Calculated properties

r²SCAN+D3(BJ) gives the neutral O interstitial (O_i) in hexagonal LaP2Pt2Sr in P63/mmc (36-atom host supercell) a DOS near EF (about ±0.4 eV) of 0.276 states/eV per atom.
PET-OMat-S (machine-learned potential) gives a neutral Y interstitial (Y_i) in tetragonal Al2GaY in P4/mmm (32-atom supercell, referenced to the pure elements) a defect formation energy of 0.8 eV.
PET-OMAD-S (machine-learned potential) gives tetragonal AgBeNaSe4Sn in I-4 a heat of formation of -0.5 eV per atom.
DFT-PBEsol predicts that monoclinic MoN2Ta in P2 has a volume per atom of 10 Å3/atom.
DFT-r2SCAN gives the neutral N interstitial (N_i) in hexagonal AlC2GeMo4 in P-6m2 (32-atom supercell, referenced to the pure elements) a defect formation energy of -1.4 eV.
DFT-HSE06 gives tetragonal ordered In0.6Ga0.4Te in I4/mmm a DOS near EF (about ±0.2 eV) of 0.376 states/eV per atom.
DFT-PBEsol gives Ta4WMn5 in P4/mmm a DOS near EF (about ±0.2 eV) of 0.451 states/eV per atom, a G_VRH of 114.8 GPa, an E_Hill of 301.4 GPa, an elastic stiffness constant C11 of 486.7 GPa, an elastic stiffness constant C12 of 161.5 GPa and an elastic stiffness constant C13 of 157.9 GPa.
DFT (LDA) gives Zn replacing Ga (Zn_Ga) in trigonal Ga3In2NiY3 in P31m (1-in-9 replacement) a DOS near EF (about ±0.4 eV) of 0.419 states/eV per atom.
rev-vdW-DF2 predicts that Sb substituting for Se (site 1 of 3) in Nb2W2S5Se3 in Pm (1 in 6) has a DOS near EF (about ±0.4 eV) of 0.512 states/eV per atom.
SevenNet-l3i5 (machine-learned potential) gives tetragonal CoFe2 in I4/mmm a volume per atom of 12 Å3/atom.
DFT-PBEsol predicts that Sr3BiO6 in R-3 has a DOS near EF (about ±0.4 eV) of 1.068 states/eV per atom, a G_VRH of 34.86 GPa, an E_Hill of 91.26 GPa, an elastic stiffness constant C11 of 151.5 GPa, an elastic stiffness constant C12 of 74.80 GPa and an elastic stiffness constant C13 of 44.66 GPa.
DFT-PBEsol gives trigonal Au6Ca2Sb in P-3m1 a volume per atom of 21 Å3/atom.
HSE12 predicts that a (001) slab of tetragonal MgS in P42/mnm (d_slab = 10.2 Å) has a calculated smallest direct gap of 4.529 eV.
DFT-r2SCAN predicts that Ba substituting for La in La2Ag3CuAl4 in C222 (1 in 6) has a substitution energy of 1.1 eV.
DFT-r2SCAN gives a (100) slab of orthorhombic CdHg2SeTe2 in Imm2 (d_slab = 9.0 Å) a calculated energy gap of 0.9 eV.
OFR2 predicts that Ta2V2C3 in C2/m (remark: doubtful: it includes the strain energy of another functional's geometry) has a heat of formation of -0.7 eV per atom.
r²SCAN+rVV10 predicts that Co replacing Mn (Co_Mn) in orthorhombic F2Mn in Pbcn (1-in-8 replacement) has a net spin magnetic moment per cell of 2 Bohr magnetons and a maximum atom-resolved spin moment of 4.375 Bohr magnetons.
B3PW91 gives Au replacing Ti (Au_Ti) in Ruddlesden–Popper O7Sr3Ti2 (1-in-8 replacement) (remark: doubtful) a net spin magnetic moment per cell of 0.500 Bohr magnetons and a maximum atom-resolved spin moment of 0.242 Bohr magnetons.
DFT (LDA) gives Hg replacing Ga (Hg_Ga) in tetragonal Cu2GaTi3 in P4/mmm (1-in-4 replacement) a DOS near EF (about ±0.4 eV) of 1.142 states/eV per atom.
DD-RSH-CAM predicts that CaMgGe4O10 in Pmc21 has a calculated energy gap of 6.3 eV.
Experimentally, Pt2Si (I4/mmm) has a volume of 15.49 Å³/atom (diffraction). DFT-HSE06 gives tetragonal Pt2Si a volume per atom of 15 Å3/atom.
DFT-r2SCAN gives a (11-20) slab of rhombohedral NiPt2Si4 in R-3m (d_slab = 5.7 Å) a workfunction of 4.9 eV.
DFT-HSE06 gives a (110) slab of tetragonal N5Nb3Ti2 in I4/mmm (d_slab = 4.3 Å) (remark: doubtful: it includes the strain energy of another functional's geometry) a surface energy σ of 1.3 J/m2.
DFT-PBEsol predicts that Zn substituting for Al (next to 6 Al, 2 Cu and 4 Mo) in Mo4NiCuAl10 in Pmmm (1 in 20) has a substitution energy of 0.7 eV.
DFT-PBEsol gives a (0001) slab of hexagonal Al3Rh in P63/mmc (d_slab = 7.7 Å) a DOS near EF (about ±0.2 eV) of 0.611 states/eV per atom.
DFT (LDA) gives a (11-20) slab of hexagonal BaPPd in P-6m2 (d_slab = 10.4 Å) a DOS near EF (about ±0.2 eV) of 0.821 states/eV per atom.
DFT-r2SCAN gives a neutral Te vacancy (V_Te) (next to 3 Mo) in orthorhombic Mo3S2Te6W in Imm2 (24-atom host supercell) (remark: doubtful: the moment doesn't fit the electron count, so bands are partly filled on this k-mesh) a calculated energy gap between occupied and unoccupied states of 0.000 eV.
DFT-HSE06 gives a neutral O vacancy (4-fold site) in NaO2Br in P21/c (32-atom cell) a calculated maximum gap around the Fermi energy of 3.360 eV and a calculated energy gap between occupied and unoccupied states of 3.360 eV.
TM gives Al-site Bi in B2 AlPd (1 out of 16) a substitution energy of 2.4 eV.
DFT-r2SCAN gives the (11-20) surface of Al2PAs in P-6m2 (7.3 Å film) a surface energy σ of 0.4 J/m2.
DFT-PBEsol gives a neutral Fe vacancy in Sr3NbFe2O9 in P-3m1 (45-atom cell) a DOS near EF (about ±0.4 eV) of 0.200 states/eV per atom, a spin polarisation in the vicinity of the Fermi level of -34.60 %, a net spin magnetic moment per cell of 15.05 Bohr magnetons and a maximum atom-resolved spin moment of 2.900 Bohr magnetons.
DFT-r2SCAN gives a neutral O vacancy (V_O) in rhombohedral AuClO in R-3 (36-atom host supercell) a calculated maximum gap around the Fermi energy of 0.892 eV and a calculated energy gap between occupied and unoccupied states of 0.892 eV.